How well do first-principles methods describe C7H7BrO (P21)?

### Volume
| source | value | notes |
|---|---|---|
| r2SCAN+rVV10 | 10.47 Å³/atom | calculated |
| measured | 11.15 Å³/atom | 295 K, diffraction |